Calculated properties

compound, space group, case, measured, functional, remark, result
ScRhSnAl4, P4/mmm, on the lattice of ScRhGaAl4, -, PET-OMat-S (machine-learned potential), -, elastic constant C44 45.84 GPa; Poisson's ratio (Hill average) 0.305; longitudinal speed of sound in a polycrystal 6.138 km/s; transverse speed of sound in a polycrystal 3.252 km/s; elastic Debye temperature 420.4 K
ScB3N4, "Cm, no. 8", -, -, PET-OMat-S (machine-learned potential), -, volume 8.7 Å³/atom
2H delafossite CrCuO2, -, +0.75% biaxial strain parallel to (0001), unstrained CrCuO2 (R-3m): band gap = 3.2 eV, HSE06, -, calculated band gap 3.06 eV
LiFeSe2, R-3m, -, -, r2SCAN+SOC, -, magnetic moment 1.15 μB/atom
CuTiSc, "P4/nmm, no. 129", -, -, r²SCAN, -, formation energy -0.11 eV/atom
ZnCu2Ca2O2S2, "I4/mmm, no. 139", -3% biaxial strain parallel to (100), -, MS1, -, calculated smallest direct gap 1.678 eV
Ni5HfY4, "P4/mmm, no. 123", -, -, r²SCAN, -, density 7.470 g/cm³; mean distance to the nearest neighbour 2.830 Å; lattice constant a 3.307 Å; lattice constant c 16.82 Å; mean distance from the Ni site to its first shell of neighbours 3.049 Å
MgHg4Zn3Te8, P3m1, -, -, r²SCAN, -, volume 32.6 Å³/atom
BaZrO3, I4/mcm, +2.25% shear strain between [110] and [001], -, PET-OMat-S (machine-learned potential), doubtful, energy relative to the unstrained cell 2.023 meV/atom; shear stress 1.891 GPa
CdZnSSe, P63mc, -, -, HSE06, -, density 4.937 g/cm³; mean distance to the nearest neighbour 2.426 Å; lattice constant a 4.093 Å; mean distance from the Cd site to its 4 nearest neighbours 2.562 Å
Sn2Hf6As, "P-62m, no. 189", -, -, r²SCAN, -, lattice constant a 7.564 Å; lattice constant c 3.807 Å; density 12.18 g/cm³; mean distance to the nearest neighbour 2.827 Å
CdSn4Se5, R-3m, -, -, PBEsol, -, volume 25.6 Å³/atom
C10H6F2N4, "P-1, no. 2", -, -, DD-PBE0, -, calculated band gap 3.81 eV
Pb3SnRb4Br12, "I4/m, no. 87", -, -, HSE06, -, volume 39.5 Å³/atom
Co4FeZr, "F-43m, no. 216", -, -, PET-OMat-S (machine-learned potential), -, shear modulus (Hill average) 47.97 GPa; Young's modulus (Hill average) 130.4 GPa; elastic constant C11 208.3 GPa; elastic constant C12 127.0 GPa; elastic constant C44 53.57 GPa; Poisson's ratio (Hill average) 0.359
BiPd2, "Cmc21, no. 36", cell parameters taken from Pd2Sb, -, PBEsol, -, density of states within about 0.4 eV of the Fermi level 0.308 states/eV per atom; shear modulus (Hill average) 40.97 GPa; Young's modulus (Hill average) 114.6 GPa; Poisson's ratio (Hill average) 0.398; longitudinal speed of sound in a polycrystal 4.215 km/s; transverse speed of sound in a polycrystal 1.734 km/s
Rh6W7, "R-3m, no. 166", -, -, PBEsol, -, formation energy 0.02 eV/atom
Ga2MnSbO8, "Cmmm, no. 65", P = 5 GPa, -, HSE06, -, magnetic moment 0.17 μB/atom
C24H20Si, P-421c, +0.5% biaxial strain in the (110) plane, "unstrained C24H20Si (P-421c): volume = 10.29 Å³/atom (293 K, diffraction)", r2SCAN+D3(BJ), -, volume 9.5 Å³/atom
VNiSi, Pnma, -1% biaxial strain in the (010) plane, -, PET-OMat-S (machine-learned potential), -, "energy relative to the unstrained cell 2.255 meV/atom; mean in-plane stress, positive in tension -2.971 GPa"
Pb4Ge3Sn, "Cmm2, no. 35", +3% biaxial strain parallel to (100), -, r²SCAN, -, longest distance from Sn to its first shell of neighbours 2.948 Å; strain normal to the (100) plane -3.739 %
Fe2Mn2Sc4Si3Ge, "Pm, no. 6", +3% biaxial strain parallel to (010), -, PBEsol, -, volume 15.1 Å³/atom
Zn5Au, "P-62m, no. 189", -, -, PET-OMat-S (machine-learned potential), -, bulk modulus 76 GPa
rock-salt YN, Fm-3m, -, -, r²SCAN, -, shear modulus (Hill average) 128.7 GPa; Young's modulus (Hill average) 308.2 GPa; elastic constant C11 335.4 GPa; elastic constant C12 87.21 GPa; elastic constant C44 131.8 GPa
Cd7STe6, R3m, -, -, r²SCAN, -, volume 33.8 Å³/atom
Mo3S5Se, "P3m1, no. 156", -, -, rev-vdW-DF2, -, formation energy -0.97 eV/atom
lithiotantite (Ta3LiO8), -, -, -, MACE-MPA-0 (machine-learned potential), -, shear modulus (Hill average) 62.62 GPa; Young's modulus (Hill average) 154.9 GPa; Poisson's ratio (Hill average) 0.237; longitudinal speed of sound in a polycrystal 4.796 km/s; transverse speed of sound in a polycrystal 2.817 km/s; elastic Debye temperature 407.4 K
LaInTeSe, Pm, -, -, HSE06, -, calculated smallest direct gap 0.758 eV
CuS2C2O6F6, "P-1, no. 2", -, volume = 13.02 Å³/atom (diffraction), r2SCAN+D3(BJ), -, volume 12.2 Å³/atom
AuSi4Sb2, "C2/m, no. 12", -2% biaxial strain parallel to (001), -, HSE06, -, "density of states within about 0.2 eV of the Fermi level 0.213 states/eV per atom; energy relative to the unstrained cell 9.448 meV/atom; mean in-plane stress, positive in tension -3.633 GPa"
Zr3Ca4O10, "I4/mmm, no. 139", cell parameters taken from Sr4Zr3O10, -, RS-DDH, -, calculated smallest direct gap 5.967 eV; median energy of the optical transitions 10.10 eV
Cs2SeI6, "Fm-3m, no. 225", -, -, N12, without LO-TO splitting, highest zone-center phonon 171 cm-1